Formula & Symmetry & System & Theory & Remark & Result & observed \\
\hline
AlP$_{2}$N$_{3}$ & C2/m, No. 12 & - & rev-vdW-DF2 & - & shortest center-to-vertex distance in the N coordination polyhedron 1.659 Å; longest center-to-vertex distance in the N coordination polyhedron 1.889 Å & - \\
InAlTe$_{3}$ & P6$_{3}$/mmc, No. 194 & - & r²SCAN+rVV10 & doubtful & mean density of states in a window of roughly ±0.2 eV centred on E$_{F}$ 0.068 states/eV per atom & - \\
alpha-germanium & - & - & PET-MAD-S 1.6 (machine-learned potential) & - & polycrystalline shear modulus in the Voigt-Reuss-Hill approximation 35.94 GPa; VRH Young's modulus 89.88 GPa; C11 95.33 GPa; C12 42.37 GPa; C44 44.09 GPa; VRH Poisson's ratio 0.250 & shear modulus 54.8 GPa, Young's modulus 130 GPa, C11 128.5 GPa (cubic, 298 K), C12 48 GPa (single crystal, 300 K), C44 68 GPa (cubic), Poisson's ratio 0.207 (isotropic average of measured elastic constants) \\
tetragonal lead titanate & P4mm, No. 99 & +0.8% biaxial strain in the (001) plane & DFT-PBEsol & without LO-TO splitting & highest phonon wavenumber at q = 0 (without LO–TO splitting) 631 cm-1 & unstrained PbTiO3 (tetragonal, P4mm): highest zone-centre phonon 794 cm⁻¹ (single crystal, A1(LO3) mode, Raman) \\
Zn$_{5}$Se$_{3}$Te$_{2}$ & Imm2, No. 44 & +2% uniaxial strain along [001] & DFT-r2SCAN & - & a 4.111 Å; b lattice parameter 20.56 Å; cell length c 5.936 Å; mass density 5.421 g/cc; mean nearest-neighbour distance 2.493 Å; shortest center-to-vertex distance in the Zn coordination polyhedron 2.453 Å & - \\
CuAlTe2 & P3m1 & -0.5% biaxial strain in the (0001) plane & DFT-PBE & - & computed VBM–CBM gap 0.0 eV & unstrained CuAlTe2 (I-42d): band gap 2.06 eV \\
Pd$_{3}$Fe & Pm$\bar{3}$m, No. 221 & on the lattice of Ni3Fe & EAM (force field) & - & B$_{0}$ 501 GPa & Pd3Fe (atomically ordered cubic (Cu3Au type), Pm-3m): bulk modulus 183 GPa (high-pressure powder neutron diffraction) \\
hexagonal calcium hydride & - & - & DFT-r2SCAN & - & computed VBM–CBM gap 1.2 eV & - \\
CsVBr$_{3}$ & P6$_{3}$/mmc, No. 194 & +3% biaxial strain in the (10-10) plane & DFT-r2SCAN & not the ground state; without LO-TO splitting & highest phonon wavenumber at q = 0 (without LO–TO splitting) 260 cm-1 & - \\
Hf$_{3}$ZrS$_{8}$ & C2/m, No. 12 & +3% uniaxial strain along [001], other dimensions held & PBE+D3(BJ) & - & computed VBM–CBM gap 0.8 eV & - \\
Sc$_{2}$TiSiO$_{7}$ & Cm, No. 8 & - & DFT-PBEsol & - & shortest center-to-vertex distance in the Si coordination polyhedron 1.629 Å; longest center-to-vertex distance in the Si coordination polyhedron 1.668 Å & - \\
In$_{4}$Se$_{3}$S & - & freestanding sheet & HSE06@PBE & doubtful & conduction band minimum below the vacuum level 4.3 eV & - \\
Mo2S3Se & Pmm2 & - & DFT-HSE06 & - & computed VBM–CBM gap 1.3 eV & Mo2S3Se (alloy, P63/mmc): optical gap 1.79 eV (1 layer, photoluminescence) \\
magnesium silicon arsenide & Pna2$_{1}$, No. 33 & - & HSE06@PBE & - & computed VBM–CBM gap 2.1 eV & MgSiAs2 (I-42d): optical gap 1.83 eV (at an unstated temperature) \\
Ni$_{2}$InBi & Immm, No. 71 & - & SCAN & - & mean density of states in a window of roughly ±0.2 eV centred on E$_{F}$ 0.612 states/eV per atom; ⟨v$_{F}$⟩ 5.149 10⁵ m/s & - \\
HgGaSn$_{2}$O$_{6}$ & R3, No. 146 & - & SevenNet-0 (machine-learned potential) & - & B$_{0}$ 117 GPa & - \\
In$_{3}$AlO$_{6}$ & R3, No. 146 & +3% shear strain between [11-20] and [0001] & SevenNet-0 (machine-learned potential) & - & strain-induced change in total energy 2.024 meV per atom; σ$_{shear}$ 1.795 GPa & - \\
titanium monosilicide & Cmmm, No. 65 & -1% uniaxial strain along [001] & DFT-PBEsol & without LO-TO splitting & highest phonon wavenumber at q = 0 (without LO–TO splitting) 372 cm-1 & - \\
beta1-NiZn & - & +1% biaxial strain in the (001) plane & DFT-r2SCAN & - & mean density of states in a window of roughly ±0.2 eV centred on E$_{F}$ 0.291 states/eV per atom; ⟨v$_{F}$⟩ 7.685 10⁵ m/s & - \\
GdTl$_{9}$Se$_{2}$Te$_{4}$ & I4/m, No. 87 & - & PBE+U & - & total magnetic moment per atom 0.4 μ_B/atom & - \\
WMo$_{3}$S$_{8}$ & Pmm2, No. 25 & -0.75% biaxial strain in the (010) plane & r²SCAN+D3(BJ) & - & hole effective mass (harmonic mean over directions) 0.742 m0; strain-induced change in total energy 2.009 meV per atom; average of the two in-plane principal stresses (tension taken as positive) -2.271 GPa & - \\
Li4NCl & R-3m & -1% biaxial strain in the (0001) plane & GLLB-SC & - & CBM effective mass 0.49 m0 & - \\
GeZnSSe & P$\bar{6}$m2, No. 187 & at 1.5 GPa & rev-vdW-DF2 & - & mean atomic volume 25 Å^3/atom & - \\
Ti$_{2}$GaAl & Cmmm, No. 65 & - & PET-OMat-S (machine-learned potential) & - & B$_{0}$ 109 GPa & - \\